First-principles data

Crystal  Symmetry  Case  Method  Remark  Result  expt.
HfZrO4  P2_1  2 + 2 superlattice  r2SCAN meta-GGA  -  electron effective mass m* 1.54 m0  -
ErHCl  -  two-dimensional (2D) nanosheet  r2SCAN+D3(BJ)  doubtful  electron work function 4.03 eV  -
CsAg2I2Br  Cmcm  -  DFT (PBEsol)  -  hole eff. mass (directional harmonic avg.) 0.917 m0  -
InGaP2  P-421m  2 + 2 superlattice  SCAN+rVV10  -  electron effective mass m* 0.30 m0  InGaP2 (alloy, F-43m): electron mass 0.092 m_e (film, optically detected cyclotron resonance)
Cu2SnBi  P-6m2  -  r2SCAN meta-GGA  -  ρ 9.400 g/cm3; avg. NN distance rNN 2.628 angstrom; lattice constant a 4.256 angstrom; unit-cell parameter c 5.121 angstrom; average bond length from Bi to its 6 closest atoms 2.789 angstrom  -
CuO  P4_2/mmc  -  r2SCAN meta-GGA  -  lattice constant a 2.894 angstrom; unit-cell parameter c 5.126 angstrom; ρ 6.155 g/cm3; avg. NN distance rNN 1.933 angstrom; average bond length from Cu to its 4 closest atoms 1.933 angstrom  CuO (monoclinic, C2/c): density 6.4 g/cm³ (298 K)
KNaNb2O6  P4/mmm  1 + 1 superlattice  HSE06 hybrid DFT  -  mean atomic volume 12.4 Å3/atom  -
HfZrSn2S8  P2/m  1 + 1 superlattice  rev-vdW-DF2  -  R(589 nm) 34.37 %; optical constant n at 589 nm 3.320; k (589 nm) 1.254; optical constant n at 193 nm 2.059; k (193 nm) 2.502  -
SrCaPd2Ga  P2  2 + 2 superlattice  r2SCAN+D3(BJ)  -  theoretical band gap 0.00 eV  -
Zr2CuP2  P6_3/mmc  -  r2SCAN meta-GGA  -  E_form -1.16 eV atom⁻¹  -
TaNbS4  P-3m1  2 + 2 superlattice  r2SCAN+D3(BJ)  -  E_form -1.28 eV atom⁻¹  -
Cu3Ag3Sn2  P2_1/m  2 + 2 superlattice  BEEF-vdW  -  theoretical band gap 0.00 eV  -